DFT results

Q: What does PBEsol give for the Vac_K^{×} defect (next to 4 Br and 2 I) in CsK2RbI2Br2 in I-4m2 (32-atom cell, μi = μi(pure element))?
A: The ΔEf is 4.48 eV.

Task: estimate the LDA result for β-Sn3N4 in P63/m (remark: doubtful: the gap is so narrow that the bands may be crossed or inverted).
Answer: calculated band gap Eg 0.11 eV
Measurements on Sn3N4 (γ, spinel, Fd-3m) find a band gap of 1.55 eV.

Q: What does HSE06 give for a two-dimensional (2D) nanosheet of BP in P63/mmc (1 layer thick)?
A: The ionization energy is 5.43 eV.

Task: estimate the HSE03 result for a two-dimensional (2D) nanosheet of WSSe in P3m1 (1 layer thick).
Answer: calculated minimum direct band gap 2.032 eV
As measured, WSSe (alloy, P63/mmc) has an optical gap of 1.77 eV (1 layer, micro-photoluminescence peak).

Q: What does MACE-MPA-0 (machine-learned potential) give for a (001) slab of karrooite (MgTi2O5) in Cmcm (5.1 Å thick film)?
A: The surface energy is 1.17 J/m².

Q: What does PET-OMat-S+D3(BJ) (machine-learned potential) give for the In_Ga defect (site 2 of 5) in Ga5AlAs6 in P3m1 (on 1 of 15 sublattice sites)?
A: The energy of substitution is 0.37 eV.

Q: What does LDA give for the (0001) surface of α-quartz BeF2 in P3121 (8.7 Å film)?
A: The ionization energy is 10.00 eV.

Task: estimate the PBEsol result for a (101)-oriented PaBr4 surface in I41/amd (11.8 Å thick film) (remark: doubtful: the cells may differ in a second way, such as a distortion that only some of them made, so their differences needn't come from the stated change).
Answer: vacuum work function 4.73 eV

Q: What does revTPSS give for the C_N defect (next to 4 Hf and 2 Ti) in Hf2ZrTiN4 in Pmmm (x_C = 25%)?
A: The DOS near EF (about ±0.4 eV) is 0.308 states/eV per atom.

Q: What does PW91 give for a (10-10)-oriented SbTe surface in P-3m1 (12.4 Å thick film)?
A: The vacuum work function is 4.01 eV.

Task: estimate the optB86b-vdW result for H4MnO2BrCl in Cm (remark: not the ground state).
Answer: max. atomic spin moment ms 4.447 μ_B

Task: estimate the PBE result for MnS2 in Pa-3.
Answer: volume 14.0 Å^3/atom

Task: estimate the PBE result for the Vac_Al^{×} defect in AlGaO3 in R3c (40 atoms/cell) (remark: doubtful).
Answer: total spin magnetic moment of the cell 3 μ_B and max. atomic spin moment ms 0.374 μ_B

Task: estimate the WC result for Zn3Cd2HgS6 in Pm (remark: doubtful: it includes the strain energy of another functional's geometry).
Answer: formation energy from the elements -0.64 eV atom⁻¹

Q: What does HSE06 give for a (010)-oriented KNa2Cl3 surface in Immm (14.8 Å thick film)?
A: The calculated band gap Eg is 6.24 eV.

Q: What does MACE-MPA-0 (machine-learned potential) give for the Fe_Pd defect in LiPd2Sn in Fm-3m (on 1 of 16 sublattice sites)?
A: The energy of substitution is 1.76 eV.